Computed values

PBEsol run on Rb2Sb2SSe3 [P1] finished: V/N = 34.7 Å^3/atom
r2SCAN run on YScAl2N4 [P2/m], under biaxial strain of +2.4% in the (001) plane finished: V/N = 11.1 Å^3/atom
PBEsol run on hcp Ca finished: V/N = 40.8 Å^3/atom; vs observed: Ca (Fm-3m): volume 43.93 Å³/atom (298 K, diffraction)
r²SCAN+D3(BJ) run on solid hydrogen peroxide (HO) [P41212], at 8 GPa finished: V/N = 6.2 Å^3/atom; vs observed: HO (P41212) at ambient pressure: volume 8.24 Å³/atom (diffraction)
SevenNet-0 (machine-learned potential) run on MgOF [C2/m] finished: V/N = 10.1 Å^3/atom
HSE06 run on CaPtH2 [R-3m] finished: V/N = 14.6 Å^3/atom
r2SCAN run on Mo3Al2 [P4/mbm] finished: V/N = 15.2 Å^3/atom
r²SCAN+D3(BJ) run on Ga2Al4P5As [P3m1] finished: V/N = 20.6 Å^3/atom
r²SCAN+SOC run on Ba2PdAuP2 [Amm2] finished: V/N = 25.0 Å^3/atom
PBEsol run on KTlH2I4 [I422] finished: V/N = 32.4 Å^3/atom
r2SCAN run on SiGe4C [P3m1], uniaxially strained by +1.5% along [1-100] finished: V/N = 18.9 Å^3/atom
r2SCAN run on Ta3MoV2C6 [P4mm] finished: V/N = 10.4 Å^3/atom
HSE12 run on rhombohedral Sb [R-3m], +1% biaxial strain in the (11-20) plane finished: V/N = 31.7 Å^3/atom; vs observed: unstrained Sb (R-3m): volume 30.20 Å³/atom (diffraction)
PET-OMat-S (machine-learned potential) run on Ru3CoNi2 [Pmmm] finished: V/N = 12.3 Å^3/atom
LDA run on Ti2AlN [R-3m] finished: V/N = 12.7 Å^3/atom
r2SCAN run on LaMo2Si2C [P4/mmm] finished: V/N = 16.4 Å^3/atom
r²SCAN+rVV10+SOC run on CaHgBr2 [R-3m] finished: V/N = 34.2 Å^3/atom
LDA run on Ca2AgAlTe4 [I-42m] finished: V/N = 34.7 Å^3/atom
PET-OMat-S (machine-learned potential) run on Co10TiAl [Imm2] finished: V/N = 11.3 Å^3/atom
LDA run on hexagonal diamond Si [P63/mmc], +0.5% uniaxial strain along [0001] finished: V/N = 19.7 Å^3/atom; vs observed: unstrained Si (Fd-3m): volume 20.02 Å³/atom (diffraction)
PET-OMat-S (machine-learned potential) run on Y2Pt3CuAl2 [P3m1] finished: V/N = 18.7 Å^3/atom
r2SCAN run on KSeO2F [P21/m], +1.6% uniaxial strain along [100] finished: V/N = 18.5 Å^3/atom
r²SCAN+rVV10 run on Ru4CoAl5 [P4/mmm] finished: V/N = 12.8 Å^3/atom
HSE03 run on Tl3AsSe3 [R3m], at a pressure of 1.5 GPa finished: V/N = 28.6 Å^3/atom; vs observed: Tl3AsSe3 (R3m) at ambient pressure: volume 28.50 Å³/atom (diffraction)
LDA run on Cd6Se3Te2S [P31m] finished: V/N = 28.9 Å^3/atom
MS-PBEl run on L12 CrNi3, uniaxially strained by +2% along [001] finished: V/N = 11.0 Å^3/atom
vdW-DF3-opt1 run on AgScSnO4 [I-4] finished: V/N = 17.5 Å^3/atom
PBEsol run on Na2FeBr4 [Cmmm] finished: V/N = 27.7 Å^3/atom
PBEsol0 run on BeSe [P42/mnm] finished: V/N = 17.5 Å^3/atom
rVV10 run on TiSnS2Se2 [P-3m1], at a pressure of 6 GPa finished: V/N = 20.6 Å^3/atom
OFR2 run on MgZn2Se3 [P63mc] finished: V/N = 23.4 Å^3/atom
HSE06 run on CsRb2BiF6 [R3] finished: V/N = 23.7 Å^3/atom